According to SevenNet-l3i5 (machine-learned potential), orthorhombic Mg4SSe2Te (space group Pmm2) (external pressure of 2 GPa) has a volume per atom of 26.3 Å³ per atom.
At the r2SCAN+D3(BJ)-ATM level, tetragonal BiGaPt2Zr2 (space group I-42d) ((110) biaxial strain, ε = +2%) shows a volume per atom of 21.6 Å³ per atom.
At the SevenNet-0 (machine-learned potential) level, Ni2CuIn4 (space group R-3m) shows a volume per atom of 19.0 Å³ per atom.
At the r²SCAN level, PbGe3C2 (space group P3m1) (-2.25% biaxial strain in the (11-20) plane) shows a volume per atom of 17.3 Å³ per atom.
At the MACE-MPA-0 (machine-learned potential) level, tetragonal Ru4ZrMg2Ge (space group P4/mmm) shows a volume per atom of 15.6 Å³ per atom.
At the PET-MAD-S 1.6 (machine-learned potential) level, ZnTiF6 (space group Fm-3m) shows a volume per atom of 14.6 Å³ per atom.
According to PET-OMat-S (machine-learned potential), BeCdHg4Zn2Te8 (space group Cm) has a volume per atom of 33.0 Å³ per atom.
At the GGA-PBEsol level, La2CuSi2 (space group C2/m) shows a volume per atom of 21.9 Å³ per atom.
At the MACE-MPA-0+D3(BJ) (machine-learned potential) level, orthorhombic GeSiO4 (space group Pmmm) shows a volume per atom of 8.7 Å³ per atom.
According to MEAM (force field), rhombohedral Cu4Pt3 (space group R3m) ((0001) biaxial strain, ε = +1%) has a volume per atom of 13.6 Å³ per atom.
At the rev-vdW-DF2 level, rhombohedral ZrSiC2 (space group R3m) shows a volume per atom of 14.0 Å³ per atom.
At the GGA-PBEsol level, Rb2GeBr2I2 (space group I4/mmm) shows a volume per atom of 38.1 Å³ per atom.
At the SevenNet-0 (machine-learned potential) level, orthorhombic IrY4S3 (space group Cmmm) shows a volume per atom of 22.2 Å³ per atom.
According to GGA-PBEsol, orthorhombic Sc3S (space group Cmcm) (-3% axial strain in the [010] direction) has a volume per atom of 19.0 Å³ per atom.
At the PET-OMat-S (machine-learned potential) level, hexagonal Al3Ga2NiLu3 (space group P-62m) shows a volume per atom of 18.6 Å³ per atom.
According to r²SCAN, monoclinic ZnAu5Ag4 (space group P2/m) has a volume per atom of 17.1 Å³ per atom.
According to GGA-PBEsol, hexagonal triberyllium dinitride ((0001) biaxial strain, ε = +1.5%) has a volume per atom of 7.1 Å³ per atom. Measurements on unstrained Be3N2 (Ia-3) find a volume of 6.75 Å³/atom (diffraction).
According to GGA-PBEsol, monoclinic GaIn5N2As4 (space group Cm) ((010) biaxial strain, ε = -3%) has a volume per atom of 21.9 Å³ per atom.
According to r2SCAN+D3(BJ), Pt3SeS3Te2 (space group P3m1) (P3m1 order with 67% unlike pairs) has a volume per atom of 20.3 Å³ per atom.
According to r2SCAN+D3(BJ), hexagonal ScLuH2Br4 (space group P-6m2) has a volume per atom of 20.1 Å³ per atom.
At the vdW-DF-cx level, trigonal PoPBr (space group P3m1) shows a volume per atom of 27.0 Å³ per atom.
According to WC, hexagonal PdCo3 (space group P-6m2) has a volume per atom of 11.8 Å³ per atom.
At the r2SCAN+SOC level, SnPb2TeO4Br2 (space group Amm2) shows a volume per atom of 20.4 Å³ per atom.
According to PET-OMat-S (machine-learned potential), Sc2Fe2Al (space group Immm) has a volume per atom of 16.2 Å³ per atom.
At the PET-MAD-S 1.6 (machine-learned potential) level, tetragonal BiPd6Te2 (space group I4mm) shows a volume per atom of 19.7 Å³ per atom.
At the GGA-PBEsol level, tetragonal GaLi3Te4 (space group I-42m) (remark: doubtful: two programs disagree under PBEsol) shows a volume per atom of 27.9 Å³ per atom.
At the r²SCAN level, WGe2 (space group I4/mmm) (+1.2% biaxial strain in the (110) plane) shows a volume per atom of 15.4 Å³ per atom.
According to GGA-PBEsol, orthorhombic CoFeB2 (space group Amm2) has a volume per atom of 7.7 Å³ per atom.
According to r²SCAN, trigonal SnCsPBr6 (space group P312) has a volume per atom of 40.7 Å³ per atom.
According to PET-OMAD-S+D3(BJ) (machine-learned potential), rhombohedral InLa3Te6 (space group R3m) has a volume per atom of 33.0 Å³ per atom.
According to PET-OMat-S (machine-learned potential), hexagonal Pt2Si3 (space group P63/mmc) (external pressure of 12 GPa) has a volume per atom of 15.2 Å³ per atom.
According to PET-MAD-S 1.6 (machine-learned potential), cubic Cd4Te3Se (space group P-43m) ((001) biaxial strain, ε = -1.6%) has a volume per atom of 33.3 Å³ per atom.